Simulation summary

| compound | symmetry | experimental value | theory | formation energy from the elements [eV atom⁻¹] |
|---|---|---|---|---|
| K₂NbO₃(OH) | #13 | - | r2SCAN | -2.27 |
| ZrMoGe | #129 | - | r2SCAN | -0.58 |
| Zn2GaTaN4 | I-4 | - | r2SCAN | -0.67 |
| Hg₃OI | #2 | - | r2SCAN+rVV10 | -0.27 |
| CdVO2(PO4) | P1 | - | r2SCAN | -2.16 |
| NbOI₂ | #2 | - | r2SCAN+rVV10 | -1.47 |
| Ta₃Te₂ | #139 | - | r2SCAN+rVV10 | -0.29 |
| Rb₂ZnSiTe₄ | #121 | - | r2SCAN | -0.75 |
| BiTh₂AsN₂ | #115 | - | r2SCAN+rVV10 | -1.50 |
| monazite TbPO₄ | - | TbPO4 (I41/amd): formation enthalpy -1969 kJ/mol, or -3.401 eV/atom (powder, 298.15 K, oxide-melt solution calorimetry) | r2SCAN | -3.29 |
| Ac₂HfO₅ | #62 | - | r2SCAN | -3.69 |
| LiFe₂NbO₆ | #146 | - | r2SCAN+U | -2.23 |
| RaBaSn₂O₆ | #123 | - | r2SCAN | -2.41 |
| Sb2Te3 | R3m | Sb2Te3 (rhombohedral, R-3m): formation enthalpy -56.5 kJ/mol, or -0.117 eV/atom (298 K) | rev-vdW-DF2 | -0.10 |
| Li₂ZnMo₂N₄ | #157 | - | r2SCAN | -0.49 |
| CuAl₄Sb₃Te₂ | #119 | - | r2SCAN | -0.33 |